Computed values

Compound; Space group; System; Functional; Remark; Result; experiment
InB2NSb2; P3m1; -; r2SCAN meta-GGA; -; calculated band gap Eg 0.0 eV; -
CuNb; Pm-3m; -; DFT-LDA; doubtful: it includes the strain energy of another functional's geometry; E_form 0.2 eV/atom; -
Y2CuZn4Ga3; P-4m2; -1% biaxial strain in the (100) plane; HSE06 hybrid DFT; doubtful; density of states within about 0.2 eV of the Fermi energy 0.277 states/eV per atom; -
NbPtS2Se2; Pm; at 2 GPa; GFN1-xTB (tight binding); doubtful: it relaxed to a cell whose proportions differ from the given one's by over 8%; calculated band gap Eg 0.0 eV; -
In6AlN5Sb2; R3m; -; GGA-PBEsol; -; cell volume per atom 19 Å3/atom; -
zinc peroxide; Pa-3; +1% uniaxial strain along [110]; GGA-PBEsol; -; calculated band gap Eg 2.2 eV; ZnO2 (Pa-3): band gap = 4.6 eV (nanostructure, optical absorption)
NbAu2; P6/mmm; +3% biaxial strain in the (0001) plane, other dimensions held; GGA-PBEsol; -; calculated band gap Eg 0.0 eV; -
TiPd2; I4/mmm; at 20 GPa; PBEsol+DMFT; -; "largest long-lived d-shell local moment in the paramagnetic state 0.094 Bohr magnetons; largest equal-time local magnetic moment of any d shell 1.592 Bohr magnetons; ratio of the quasiparticle effective mass to the band mass 1.098"; -
Sc3InO; Pm-3m; -; r2SCAN meta-GGA; -; cell volume per atom 18 Å3/atom; -
Ba5AgZn4; P4/mmm; -; r2SCAN meta-GGA; -; E_form -0.2 eV/atom; -
dicobalt carbide; P-31m; -; r2SCAN meta-GGA; -; E_form 0.2 eV/atom; Co2C (Pnnm): formation enthalpy = 16.8 kJ/mol, or 0.058 eV/atom (298 K)
K3BiAs6Se12; P-3; -1% uniaxial strain along [1-100]; HSE06 hybrid DFT; -; calculated minimum direct band gap 2.192 eV; -
C16H10O4S10; P-1; -; rVV10; -; cell volume per atom 13 Å3/atom; volume = 13.41 Å³/atom (110 K, diffraction)
MnFe5Co6; Cmmm; -; HSE06 hybrid DFT; doubtful: it includes the strain energy of another functional's geometry; E_form 0.1 eV/atom; -
ordered Mg0.4Zn0.6S; Imm2; -; HSE06 hybrid DFT; -; calculated minimum direct band gap 3.674 eV; -
BaAl4O7; C2/c; -; r2SCAN meta-GGA; doubtful; reciprocal of the direction-averaged inverse hole effective mass 1.801 m₀; -